First-principles data

## vacancy-ordered double perovskite Cl6Rb2W (Fm-3m), neutral native Rb interstitial, supercell size: 36 atoms
GGA-PBE results
remark: doubtful: the average over energy may be far from the value at the Fermi level itself, and can even change the other way
D(E) averaged from about 0.4 eV below to about 0.4 eV above EF: 0.800 states/eV per atom

## Ag-In compound AgIn (P-6m2), (11-20) slab, film thickness 6.5 Å
r²SCAN results
E_vac − EF: 4.1 eV

## δ-gallium selenide (P63mc), sheet, 1L
r²SCAN+D3(BJ) results
E_vac − E_CBM: 3.6 eV
observed: GaSe (phase not stated): electron affinity 3.35 eV

## Y2Re4Si2BC (C2/m)
MACE-MPA-0 (machine-learned potential) results
remark: doubtful: the cell and its end members may not have kept one structure
ΔH_mix relative to YRe2SiC (Cmcm) and YRe2SiB (Cmcm): -8.146 meV/atom

## distrontium silicide (Sr2Si) (Pnma)
SevenNet-l3i5 (machine-learned potential) results
cell volume per atom: 34 A^3/atom
observed: volume 33.35 Å³/atom (diffraction)

## FeGeTe4Tl2 (I-42m)
SevenNet-l3i5 (machine-learned potential) results
remark: without LO-TO splitting
highest Γ-point phonon frequency: 198 1/cm

## MnP-type WP (Pnma), neutral P vacancy, 32-atom cell
GGA-PBE results
average outward relaxation of the first-neighbor shell around the defect: -0.035 angstrom
largest displacement of a host atom: 0.098 angstrom

## C3Si (P-4m2)
GGA-PBEsol results
calculated density: 3.350 g/cc
mean nearest-neighbour distance: 1.686 angstrom
average distance between C and its 4 nearest neighbours: 1.702 angstrom
average distance between Si and its 4 nearest neighbours: 1.829 angstrom

## O8Si3Zr (P3), neutral vacancy on the Si sublattice (site 3 of 3), supercell size: 36 atoms
GGA-PBE results
total magnetization of the cell: 2 μ_B
largest atomic spin magnetic moment: 0.627 μ_B

## P2-sodium cobalt oxide(11-20) surface, film thickness 5.9 Å
GGA-PBE results
mean nearest-neighbour distance: 1.957 angstrom
slab thickness between the outermost nuclei: 5.200 angstrom
minimum distance between any two atoms: 1.831 angstrom

## α-quartz germanium dioxide(0001) surface (P3121), film thickness 5.7 Å
PET-OMat-S (machine-learned potential) results
surface formation energy: 1.5 J m⁻²

## Sb2SeTe2 (R3m)
HSE06@PBE results
computed largest energy gap near the Fermi level: 0.236 eV
computed E_LUMO − E_HOMO: 0.236 eV
observed: Sb2SeTe2 (alloy, R-3m): band gap 0.42 eV (98 K, FTIR)

## ordered Ga0.5Al0.5Sb0.5As0.5 (R3m), Se replacing Sb, sublattice concentration 1/7
SCAN results
remark: doubtful: it includes the strain energy of another functional's geometry
substitution energy: -0.1 eV

## titanium niobium vanadium oxide (Ti2NbVO8) (C222)
GGA-PBEsol results
magnetic moment per atom: 0.2 Bohr magnetons per atom

## ordered Ge0.5Si0.5O2(110) surface (I41md), film thickness 8.6 Å
GGA-PBEsol results
mean nearest-neighbour distance: 1.767 angstrom
slab thickness between the outermost nuclei: 8.362 angstrom
minimum distance between any two atoms: 1.703 angstrom

## Cu2WP2Cl2, neutral Cl vacancy in a sheet, 28-atom cell, from the pure elements
r²SCAN+rVV10 results
remark: doubtful: it includes the strain energy of another functional's geometry
energy of formation: 3.2 eV

## strontium zinc sulfide (Sr2ZnS3) (Pnma)
PBE0@PBE results
computed band gap Eg: 4.2 eV

## RhB (P63/mmc), (10-10) surface, 11.6 Å film
r²SCAN results
D(E) averaged from about 0.2 eV below to about 0.2 eV above EF: 0.183 states/eV per atom

## platinum palladium nickel germanide (PtPd2NiGe4) (Pm)
LAK results
D(E) averaged from about 0.4 eV below to about 0.4 eV above EF: 0.266 states/eV per atom

## lithium metagermanate (Li2GeO3) (Cmc21), (100) slab, film thickness 4.8 Å
GGA-PBE results
E_vac − E_CBM: 2.5 eV

## Sr2ZrTiO6 (I4/m), Bi substituting for Zr, 1 in 4
GGA-PBEsol results
substitution energy: 8.5 eV

## LuScSi2O7 (C2), N substituting for O (site 3 of 4), 1 in 21
GGA-PBEsol results
substitution energy: 5.2 eV

## ThCr2Si2-type As2BaRh2 (I4/mmm), P replacing As, sublattice concentration 1/10
GGA-PBEsol results
substitution energy: -0.5 eV

## lithium chromium fluoride (Li2CrF6) (P42/mnm), (100) slab, film thickness 4.6 Å
PBE+U results
remark: doubtful: it includes the strain energy of another functional's geometry
surface formation energy: 0.8 J m⁻²

## PtSeTe (P3m1), neutral antisite Pt on the Te sublattice, vs. pure elements, 27 atoms/cell
GGA-PBE results
remark: doubtful: it includes the strain energy of another functional's geometry
energy of formation: 0.8 eV

## zinc-blende GaSb (F-43m), (110) surface, 4.3 Å film
GGA-PBE results
VBM depth below vacuum: 4.6 eV
observed: ionisation energy 4.76 eV (single crystal, (110) face, photoelectric threshold)

## titanium vanadium oxide (TiVO4) (P-421m), (100) slab, film thickness 9.1 Å
GGA-PBEsol results
remark: doubtful
D(E) averaged from about 0.2 eV below to about 0.2 eV above EF: 0.228 states/eV per atom
spin polarization near the Fermi level: 97.36 %

## Ge3N8Si2Zr (Imm2), Sn replacing Ge (6-fold site), sublattice concentration 1/6
DFT-LDA results
remark: doubtful: it includes the strain energy of another functional's geometry
substitution energy: 1.2 eV

## Ag-Al compound AgAl (R-3m), (10-11) slab, film thickness 5.1 Å
PBE+D3 results
E_vac − EF: 4.4 eV

## tungsten disulfide (WS2), vanadium replacing W in a sheet, doped with 25% vanadium
MS2 results
computed largest energy gap near the Fermi level: 1.513 eV
computed E_LUMO − E_HOMO: 0.000 eV

## tetragonal hafnium oxide, Nb replacing Hf, sublattice concentration 1/8
r²SCAN results
total magnetization of the cell: 0.999 μ_B
largest atomic spin magnetic moment: 0.771 μ_B

## strontium copper manganese arsenide (SrCuMnAs2) (I-4m2)
GGA-PBEsol results
computed band gap Eg: 0.0 eV